First-principles data

When OS₂Sc₂ (P4/nmm) is calculated with r²SCAN+D3(BJ), the volume is 17.0 Å³ per atom. We ran PET-OMat-S (machine-learned potential) on Mg₂OSc₆ (Fm3̄m) ((110) in-plane biaxial strain of -1.5%) and found that its volume is 20.6 Å³ per atom. We ran AM05 on Ca₂InIr₄Si₃ (P4̄m2) and found that its volume is 17.5 Å³ per atom. We ran SevenNet-0 (machine-learned potential) on ordered Ta₀.₅Nb₀.₅N (Pm) (Pm site ordering, fraction of unlike pairs = 33%) and found that its volume is 11.7 Å³ per atom. When AlNb₃TiW₃ (R3) is calculated with HSE06, the density of states within about 0.2 eV of the Fermi level is 0.390 states/eV per atom. We ran PBEsol on Ba2Sr4N3H3 (C2/m) (+0.5% biaxial strain in the (010) plane) and found that its energy relative to the unstrained cell is 0.245 meV/atom and its mean in-plane stress, positive in tension is 0.393 GPa. When CoNiCu3 (Imm2) is calculated with r2SCAN, the density of states within about 0.2 eV of the Fermi level is 0.516 states/eV per atom, the spin polarisation near the Fermi level is -35.17 % and the largest spin moment on one atom is 2.008 μB. When ordered Cd₀.₄Hg₀.₂Zn₀.₄Te (I4̄m2) is calculated with PBEsol, the elastic constant C13 is 37.91 GPa, the elastic constant C33 is 59.68 GPa, the elastic constant C44 is 22.59 GPa, the Poisson's ratio (Hill average) is 0.333, the longitudinal speed of sound in a polycrystal is 3.282 km/s and the transverse speed of sound in a polycrystal is 1.644 km/s. When Be₂MgS₅Zn₂ (R3m) (R3m site ordering, fraction of unlike pairs = 40%) is calculated with CHGNet 0.3.0 (machine-learned potential), the energy relative to the R3m order with 20% unlike pairs is -5.192 meV/atom. When NNi₈ (P4₂/mnm) is calculated with PET-OMat-S (machine-learned potential), the lowest optical phonon at the zone centre (negative if imaginary) is -40.20 cm⁻¹. When Al₅Ga₂Sb₇ (R3m) ((0001) in-plane biaxial strain of -1%) is calculated with SevenNet-l3i5 (machine-learned potential), the volume is 29.7 Å³ per atom. We ran M06-SX on La₃Mg₂Sn (Cmmm) (uniaxial strain ε = +2.4% along [010]) and found that its density of states within about 0.2 eV of the Fermi level is 0.589 states/eV per atom. When C₁₈H₁₀Br₂N₂O₄ (P2₁/c) (pressurized to 2 GPa) is calculated with PET-MAD-S 1.6+D3(BJ) (machine-learned potential) (remark: doubtful: the cell's symmetry or starting geometry may have kept it from a lower structure), the lowest optical phonon at the zone centre (negative if imaginary) is 38.26 cm⁻¹. Experimentally, RuTa (P4/mmm) has a volume of 15.79 Å³/atom (diffraction). We ran SG4 on RuTa (P4/mmm) and found that its volume is 15.5 Å³ per atom. When Nb3Si5C8 (P3m1) is calculated with HSE06 (remark: doubtful: it includes the strain energy of another functional's geometry), the energy of formation is 0.03 eV per atom. Experimentally, TaO2 (tetragonal, P42/mnm) has a density of 10 g/cm³ (298 K). When TaO2 (P21/c) is calculated with r2SCAN, the density is 10.11 g/cm³, the mean distance to the nearest neighbour is 1.970 Å, the lattice constant a is 5.685 Å, the lattice constant b is 4.852 Å, the lattice constant c is 5.689 Å and the β of the conventional cell is 116.9 °. We ran r2SCAN on ordered LaFeSi₀.₅Ge₁.₅ (P1̄) and found that its volume is 19.0 Å³ per atom. When Ruddlesden-Popper Ba₂O₄Zr is calculated with vdW-DF2 (remark: doubtful), the mean electron mass is 0.60 electron masses. When As₂O₂S (P1) (P1 site ordering, fraction of unlike pairs = 67%) is calculated with rev-vdW-DF2 (remark: doubtful: it relaxed to a cell whose proportions differ from the given one's by over 8%), the energy relative to the C2 order is -8.578 meV/atom. When AgInSc₄Zn₂ (R3̄m) is calculated with SOGGA, the density of states within about 0.2 eV of the Fermi level is 0.858 states/eV per atom. We ran PET-OMat-S (machine-learned potential) on Cu₂IrNi (C2/m) ((100) in-plane biaxial strain of +2%) and found that its energy relative to the unstrained cell is 11.39 meV/atom and its mean in-plane stress, positive in tension is 7.131 GPa. When AsBGa₂P₂ (I4̄m2) (keeping the Al₂BP₂As lattice) is calculated with PBEsol+D3(BJ), the calculated smallest direct gap is 0.555 eV. We ran PBEsol on Ba4La4Sb3As (Amm2) and found that its energy of formation is -0.91 eV per atom. When Ca₃Ni₂O₆ (R3̄c) is calculated with r2SCAN, the largest spin moment on one atom is 1.621 μB. When Pb₃Se₄ (C2/m) is calculated with PET-OMAD-S (machine-learned potential), the shear modulus (Hill average) is 10.60 GPa, the Young's modulus (Hill average) is 28.48 GPa, the Poisson's ratio (Hill average) is 0.343, the longitudinal speed of sound in a polycrystal is 2.428 km/s, the transverse speed of sound in a polycrystal is 1.187 km/s and the elastic Debye temperature is 128.4 K. We ran MS-B86bl on C₄SiTa₂W (P3m1) (remark: doubtful: it includes the strain energy of another functional's geometry) and found that its energy of formation is 0.24 eV per atom. We ran optB86b-vdW on SrRhO6I (P312) and found that its calculated smallest direct gap is 2.043 eV. When BaFGaGe (P4/nmm) is calculated with WC (remark: doubtful), the density of states within about 0.2 eV of the Fermi level is 0.116 states/eV per atom. We ran PBEsol on Co₂Fe₂Mn (Fmm2) and found that its net moment is 1.95 μB per atom. When Se₆TaW₂ (Cm) is calculated with rev-vdW-DF2, the density of states within about 0.2 eV of the Fermi level is 0.401 states/eV per atom. When CoMnN₂ (I4̄2d) is calculated with PBEsol+DMFT, the largest lasting moment of a d shell in the paramagnet is 0.663 μB, the largest instantaneous moment of a d shell is 2.058 μB and the mass enhancement of the quasiparticles is 1.686. We ran PET-OMAD-S (machine-learned potential) on HfN₃TaV (P3m1) and found that its volume is 10.1 Å³ per atom.